cubic Ir2 La1 (Fd-3m)
functional: PBEsol+SOC
density of states within about 0.2 eV of the Fermi level: 0.721 states/eV per atom

wurtzite AlAs (P63mc), at 4 GPa
functional: MS2
volume: 21.9 Å³/atom
expt.: AlAs (F-43m) at ambient pressure: volume = 22.67 Å³/atom (diffraction)